Calculated properties

At the r²SCAN level, Nb2PdTa (space group Cmmm) shows a mean atomic volume of 17 Å^3/atom.

At the r²SCAN level, PrInO3 (praseodymium indate) (space group P63cm) shows a mean atomic volume of 15 Å^3/atom.

According to r²SCAN, GeHfV (space group I4/mmm) has a mean atomic volume of 17 Å^3/atom.

At the HSE06 level, Si63C (space group P-43m) (no spin) shows a mean atomic volume of 20 Å^3/atom.

According to r²SCAN+D4, BiAs (bismuth arsenide) (space group R3m) has a mean atomic volume of 28 Å^3/atom.

According to HSE06, Tl2ZrGe3O9 (space group P63/m) has a mean atomic volume of 16 Å^3/atom.

At the r²SCAN level, Lu3Ir3Ga8 (space group Immm) shows a mean atomic volume of 17 Å^3/atom.

According to r²SCAN, CaPt3Ge (space group P4mm) has a mean atomic volume of 18 Å^3/atom.

As measured, TlInS2 (P63/mmc) has a volume of 23.63 Å³/atom (diffraction). At the r²SCAN level, TlSe-type thallium indium sulfide shows a mean atomic volume of 26 Å^3/atom.

According to r²SCAN+rVV10, Hg7In32Se24Tc (space group P1) has a mean atomic volume of 28 Å^3/atom.

According to PBEsol, Ir3Zn (space group R-3m) has a mean atomic volume of 14 Å^3/atom.

Measurements on Cu2CdSiS4 (Pmn21) find a volume of 19.24 Å³/atom (diffraction). According to r²SCAN+rVV10, Cu2CdSiS4 (space group Pmn21) has a mean atomic volume of 19 Å^3/atom.

At the r²SCAN level, Ag2CdGeTe3Se (space group Cm) shows a mean atomic volume of 31 Å^3/atom.

In experiments on ThN (Fm-3m), the volume is 17.01 Å³/atom (diffraction). According to r²SCAN, ThN (space group P4/nmm) has a mean atomic volume of 25 Å^3/atom.

According to r²SCAN+rVV10, OsSc2Sn (space group Fm-3m) has a mean atomic volume of 19 Å^3/atom.

According to r²SCAN, Ca47FeO16Sn16 (space group Cm) has a mean atomic volume of 22 Å^3/atom.

At the r²SCAN level, GaSiTi (space group Cmcm) shows a mean atomic volume of 15 Å^3/atom.

According to r²SCAN, Ge3LiP3 (space group Pmc21) has a mean atomic volume of 21 Å^3/atom.

When Eu3Ag2 (P4/mbm) is measured, the volume is 32.32 Å³/atom (diffraction). According to r²SCAN, Eu3Ag2 (space group P4/mbm) has a mean atomic volume of 31 Å^3/atom.

At the r²SCAN level, Ce2FeIr3 (space group R-3m) shows a mean atomic volume of 18 Å^3/atom.

According to r²SCAN, Y3Ru2Hg (space group P4/mmm) has a mean atomic volume of 22 Å^3/atom.

At the r²SCAN level, Al11CdMg17 (space group Cm) shows a mean atomic volume of 20 Å^3/atom.

As measured, MgMoO4 (C2/m) has a volume of 13.23 Å³/atom (293 K, diffraction). At the r²SCAN level, wolframite-type magnesium molybdate (space group P2/c) shows a mean atomic volume of 11 Å^3/atom.

According to r²SCAN, AgCd2Se4Tl (space group I-42m) has a mean atomic volume of 29 Å^3/atom.

According to r²SCAN, N64Ta63Tl (space group Fm-3m) (ISPIN = 1) has a mean atomic volume of 11 Å^3/atom.

At the r²SCAN level, Mg3O9Sc4 (space group R3) shows a mean atomic volume of 11 Å^3/atom.

In experiments on HgV2O6 (Pbca), the volume is 11.81 Å³/atom (diffraction). According to r²SCAN, HgV2O6 (mercury(II) metavanadate) (space group Pbcn) has a mean atomic volume of 11 Å^3/atom.

At the r²SCAN level, CaP18Sb18Sc35 (space group P3m1) shows a mean atomic volume of 22 Å^3/atom.

According to r²SCAN+rVV10, YMg8Cu4 (space group I4/mmm) has a mean atomic volume of 18 Å^3/atom.

At the r²SCAN+rVV10 level, BiCuP2S6 (space group P-1) shows a mean atomic volume of 22 Å^3/atom.

According to r²SCAN, Ca23Hf4MoO32 (space group Cmmm) has a mean atomic volume of 14 Å^3/atom.

According to r²SCAN, Hf2Ga3Al (space group Cmmm) has a mean atomic volume of 17 Å^3/atom.